r2SCAN gives CrRbSe2 (R3m) a lowest optical phonon at the zone centre (negative if imaginary) of 47.29 cm⁻¹.
HSE06 predicts that Cu2PtTi (P4/mmm) has a volume of 13.9 Å³ per atom.
HISS predicts that molybdenum monocarbide (Cmcm) has a lowest optical phonon at the zone centre (negative if imaginary) of 137.3 cm⁻¹.
r2SCAN gives LaTaN2O (Pmc21) a volume of 13.3 Å³ per atom.
HSE06 gives beta-molybdenum monoboride a calculated band gap of 0.00 eV. Experiment gives it a band gap of 0 eV (β, metallic, no gap).
PBEsol+DMFT gives ordered RbVBr2.5Cl0.5 (Amm2) (remark: not the ground state) a largest lasting moment of a d shell in the paramagnet of 2.961 μB and a largest instantaneous moment of a d shell of 3.046 μB.
r2SCAN gives Lu2B2O4SeS (Cm) (remark: without LO-TO splitting) a highest zone-center phonon of 1510 cm⁻¹.
PBEsol predicts that ordered LiSe0.75S0.25 (P3m1) (+1.8% [0001]/[11-20] shear strain) has a lowest optical phonon at the zone centre (negative if imaginary) of 17.56 cm⁻¹.
SevenNet-0+D3(BJ) (machine-learned potential) predicts that RhBaAsO6 (P312) (cell parameters taken from BaRhSbO6) (remark: without LO-TO splitting) has a highest zone-center phonon of 606 cm⁻¹.
PET-OMAD-S (machine-learned potential) predicts that ordered Cd0.2Hg0.8S0.8Se0.2 (R3m) has a volume of 25.9 Å³ per atom.
evGW0@PBEsol predicts that B6NP5 (Pmm2) has a calculated smallest direct gap of 1.766 eV.
r2SCAN+D3(BJ) gives InBr2Cl (P1) a calculated band gap of 3.43 eV.
HSE06 gives reidite (zirconium orthosilicate) (I4_1/a) (remark: without LO-TO splitting) a highest zone-center phonon of 896 cm⁻¹. Experimentally, it has a highest zone-centre phonon of 887 cm⁻¹ (298 K, Raman).
PBEsol gives AuHf4C2As (P-6m2) a density of states within about 0.2 eV of the Fermi level of 0.446 states/eV per atom.
r2SCAN+D3(BJ)-ATM gives NbInS4 (P2/c) (remark: doubtful) an electron effective mass of 0.49 electron masses.
r2SCAN gives ordered Mg0.8Zn0.2S (R3m) a volume of 22.0 Å³ per atom.
r2SCAN predicts that ordered Mg0.6Zn0.4Te (I-4m2) (uniaxial strain ε = +1.5% along [001]) has a lowest optical phonon at the zone centre (negative if imaginary) of 35.03 cm⁻¹, a mean electronic relative permittivity of 5.974, a long-wavelength refractive index (mean over directions) of 2.444 and a birefringence (extraordinary less ordinary index) of -0.025.
PBEsol gives VTi5CN5 (P3m1) a calculated band gap of 0.00 eV.
PET-OMAD-S (machine-learned potential) gives InSnSb (P63mc) a lowest optical phonon at the zone centre (negative if imaginary) of 48.99 cm⁻¹.
PET-OMat-S (machine-learned potential) predicts that Ti2Zn (P-62m) has a volume of 16.3 Å³ per atom.
PBEsol predicts that AuFeF6 (R-3) has a lowest optical phonon at the zone centre (negative if imaginary) of 71.51 cm⁻¹.
rVV10 predicts that ordered Hf0.2Zr0.8S0.6Se1.4 (P3m1) (uniaxial strain ε = +1% along [11-20]) (remark: without LO-TO splitting) has a highest zone-center phonon of 302 cm⁻¹.
PBEsol gives omega-molybdenum a density of states within about 0.2 eV of the Fermi level of 1.312 states/eV per atom and a mean Fermi velocity of 4.200 10⁵ m/s.
r2SCAN gives ScNbW4 (F-43m) (on the lattice of ScZrW4) an electron-phonon coupling constant λ of 0.209 and an electrons' mean free path at 300 K of 16.77 nm.